rVV10+SOC run on GaTh in Pnma, No. 62 finished: N(E) within ~0.4 eV of EF = 0.926 states/eV per atom
rVV10 run on CdCl2-type CoCl2 in R-3m finished: atomic volume = 20.8 Å³/atom; vs measured: volume 21.09 Å³/atom (diffraction)
GFN1-xTB (tight binding) run on Si6C in R3m, No. 160, -2.25% uniaxial strain along [11-20], other dimensions held finished: calculated E_gap = 0.00 eV
PW91 run on AlGa2YN4 in Cm, No. 8 finished: calculated E_gap = 1.69 eV
GGA-PBEsol run on Mo2WN3 in C2/m, No. 12, +1.8% shear strain between [100] and [010] finished: calculated E_gap = 0.00 eV
HSE06@PBE run on Al3BN4 in P-43m, No. 215, +3.6% biaxial strain in the (001) plane finished: calculated E_gap = 4.22 eV
LDA run on Al3PAsSb in P3m1, No. 156 finished: E_form = -0.37 eV atom⁻¹
GW (G0W0@PBE) run on GeSi3 in Pm finished: calculated direct gap Eg,dir = 1.084 eV
GGA-PBEsol run on In2PSb in R3m, No. 160, at 4 GPa finished: atomic volume = 28.5 Å³/atom
PET-OMAD-S (machine-learned potential) run on hcp Ag in P63/mmc, +1% uniaxial strain along [0001], other dimensions held finished: elastic strain energy = 0.986 meV/atom, σ_uniaxial (tensile > 0) = 1.900 GPa
PBE+U run on MnCs2P2O7 in Cc, No. 9 finished: atomic volume = 20.4 Å³/atom
GGA-PBE run on Zr2HfN3 in P-3m1, No. 164, +0.75% uniaxial strain along [0001] finished: ⟨ε⊥⟩ = -0.221 %